[PBE] TiPtSi (No. 216), fixed HfPtSi cell: mean electronic relative permittivity = 19.32, long-wavelength refractive index (mean over directions) = 4.395, birefringence (extraordinary less ordinary index) = 0.000
[r2SCAN] ScInN2 (R-3m), -1.6% biaxial strain in the (0001) plane: mean electronic relative permittivity = 7.953
[r²SCAN+D3(BJ)] MgSc₂GeO₆ (No. 14), under 5 GPa: mean electronic relative permittivity = 4.220, long-wavelength refractive index (mean over directions) = 2.054
[PBEsol] B3 AlAs: mean electronic relative permittivity = 9.570; vs measured: electronic permittivity = 8.16